Simulation summary

Crystal; Space group; Case; experiment; Method; Remark; Highest Γ-point phonon frequency [cm-1]
ZrAs2O6F2; P-3m1, trigonal; at 4 GPa; -; rVV10; without LO-TO splitting; 964
TiNi5; Cmmm, orthorhombic; -3% uniaxial strain along [001]; -; PBEsol; without LO-TO splitting; 291
ordered LuI0.5Cl0.5Br2; P1, triclinic; on the lattice of In2IClBr4; -; HSE06+D3(BJ); without LO-TO splitting; 252
Rh2CuAl; P4/mmm; -; -; PBEsol; without LO-TO splitting; 317
SrCaZrPbO6; R3; -0.8% uniaxial strain along [1-100]; -; r2SCAN; without LO-TO splitting; 713
La3AlS6; P3m1; -; -; r2SCAN; without LO-TO splitting; 367
cubic Ca2Sn; Fm-3m, cubic; -; -; r2SCAN; without LO-TO splitting; 177
Ti3S; R-3c, rhombohedral; -; -; HSE06; without LO-TO splitting; 509
Mg4SSe2Te; Pmm2; -; -; HISS; without LO-TO splitting; 354
Cu2HgSiS4; I-42m, tetragonal; -; -; PET-OMAD-S (machine-learned potential); without LO-TO splitting; 503
Cs2LiInCl6; P-3m1, trigonal; +1.5% uniaxial strain along [1-100], other dimensions held; unstrained Cs2LiInCl6 (R-3m): highest zone-centre phonon = 321 cm⁻¹ (powder, Raman); HSE06; without LO-TO splitting; 323
ZrCu2Al; P63/mmc, hexagonal; -; -; PBEsol; without LO-TO splitting; 329